DFT results

TASK run on ordered Ti2IrSi1.5Ge0.5 (space group Immm) finished: density of states within about 0.4 eV of the Fermi level = 0.432 states/eV per atom
MACE-MPA-0 (machine-learned potential) run on B4N2PAs (space group Cm) finished: shear modulus (Hill average) = 94.16 GPa, Young's modulus (Hill average) = 243.8 GPa, Poisson's ratio (Hill average) = 0.294, Vickers hardness (empirical estimate) = 14.22 GPa, longitudinal speed of sound in a polycrystal = 9.130 km/s, transverse speed of sound in a polycrystal = 4.928 km/s
r2SCAN+rVV10 run on Ga3Al3S6TeSe2 (space group Cm), +1% biaxial strain in the (001) plane finished: hole mass (harmonic mean over directions) = 0.778 m_e
DFT-LDA run on AgCo2Zr2 (space group P4/mbm) finished: volume = 15.3 Å³ per atom
PBE0 run on ordered In0.75Al0.25Sb0.25P0.5As0.25 (space group Ima2), +2% biaxial strain in the (001) plane finished: calculated smallest direct gap = 1.288 eV
DFT (PBEsol) run on Sm2BaSe3 (space group P-3m1) finished: density of states within about 0.2 eV of the Fermi level = 3.326 states/eV per atom, spin polarisation near the Fermi level = 96.12 %, largest spin moment on one atom = 5.647 μB
r2SCAN+rVV10 run on Cu2SnGeO6 (space group Pmm2), -1.5% biaxial strain in the (001) plane finished: density of states within about 0.2 eV of the Fermi level = 0.471 states/eV per atom
PET-OMAD-S (machine-learned potential) run on TiC (space group P6_3/mmc), at 4 GPa finished: volume = 10.3 Å³ per atom; vs observed: TiC (Fm-3m) at ambient pressure: volume 10.13 Å³/atom (diffraction)
DFT (PBEsol) run on Y3CoC4 (space group C2/m) finished: formation energy = -0.33 eV per atom
HSE06 hybrid DFT run on CdZnMg4Se6 (space group C2) finished: volume = 20.6 Å³ per atom
DFT (PBEsol) run on RbIBr2 (space group R-3m) finished: static dielectric constant = 5.6
HSE06 hybrid DFT run on PbCoSc2 (space group P4/mmm) (remark: doubtful) finished: density of states within about 0.2 eV of the Fermi level = 0.471 states/eV per atom, largest spin moment on one atom = 1.633 μB
DFT (PBEsol) run on Yb4Sb2O (space group I4/mmm), on the lattice of Yb4As2O (remark: 4f levels left out) finished: calculated band gap = 0.00 eV
DFT (PBEsol) run on 18R-ZnS (space group R3m) finished: formation energy = -0.81 eV per atom; vs observed: ZnS (sphalerite, F-43m): formation enthalpy -206 kJ/mol (298 K)
DFT-LDA run on langasite-type Sr3Fe3Si2NbO14, spins 120° order finished: magnetic moment = 0.00 μB per atom
HSE06+D3 run on C2H8BrNOGe (space group P-1), at 4.5 GPa finished: calculated smallest direct gap = 5.141 eV
TM run on MnK3O4 (space group I-42m) finished: largest spin moment on one atom = 1.581 μB
r2SCAN meta-GGA run on PdNiFe2Te8 (space group C2/m) (remark: doubtful: it includes the strain energy of another functional's geometry) finished: formation energy = -0.11 eV per atom
r2SCAN meta-GGA run on Au2NiFe (space group P4mm) finished: magnetic moment = 0.96 μB per atom
HSE06+D3 run on CdLiI3 (space group C2/m), +1.6% uniaxial strain along [100] finished: longest distance from Li to its first shell of neighbours = 3.083 Å
r2SCAN meta-GGA run on B2 ZnCu, +1.5% biaxial strain in the (111) plane finished: lowest optical phonon at the zone centre (negative if imaginary) = 189.3 cm⁻¹
r2SCAN meta-GGA run on AlCu2Sr2 (space group R-3m), +1.2% biaxial strain in the (0001) plane finished: volume = 30.0 Å³ per atom
WC run on ordered CdSe0.25S0.25Te0.5 (space group Aem2) finished: hole mass (harmonic mean over directions) = 0.189 m_e
HSE06 hybrid DFT run on ordered LaAl0.5In0.5O3 (space group R-3) finished: calculated smallest direct gap = 6.054 eV